Simulation summary

When Ga₅P₃As₂ (No. 8) (under 2 GPa) is calculated with B3LYP, the calculated energy gap is 2.58 eV. When GaAs0.4P0.6 (alloy, F-43m) at ambient pressure is measured, the band gap is 2.1 eV (300 K).
When MgZn₂S₃ (No. 157) is calculated with PET-OMAD-S+D3(BJ) (machine-learned potential), the formation enthalpy is -1.07 eV atom⁻¹.
We ran PET-MAD-S 1.6+D3(BJ) (machine-learned potential) on Sr₄S₃Se (No. 221) and found that its bulk modulus K is 52 GPa.
When Sc₂VMoGa₂ (No. 115) is calculated with PET-OMat-S (machine-learned potential), the minimum optical phonon frequency ω_min at the Γ point (imaginary modes negative) is 103.3 cm⁻¹.
We ran RPA@r²SCAN on SrYIr₄ (No. 216) (remark: doubtful: it includes the strain energy of another functional's geometry) and found that its formation enthalpy is -0.54 eV atom⁻¹.
When Al₂S₂Se (No. 109) (with the lattice vectors of Ga₂S₂Se) is calculated with PBEsol, the calculated smallest direct gap is 2.850 eV.
We ran TASK on SnSi₃ (No. 63) (-0.75% (100) biaxial strain) and found that its calculated energy gap is 0.00 eV.
We ran PBE0 on wurtzite cadmium oxide (uniaxially strained by -1% along [1-100]) and found that its calculated smallest direct gap is 1.750 eV. As measured, CdO (Fm-3m) has a smallest direct gap of 2.22 eV (polycrystal, optical, degenerate n-type, annealed at 800 C, Burstein-shifted, photocurrent spectroscopy).